Computed values

Q: What does Stillinger-Weber (force field) give for Hg4ZnTe5 (space group I-4m2) (+2.25% biaxial strain in the (110) plane, other dimensions held)?
A: The strain-induced change in total energy is 9.522 meV atom⁻¹ and the mean biaxial stress (tension positive) is 2.014 GPa.

When ZnS (P63mc) is measured, the hole mass is 0.49 m_e (in the basal plane, top).
Q: What does mBJ give for wurtzite ZnS?
A: The m_h* (harmonic average over directions) is 0.661 mₑ.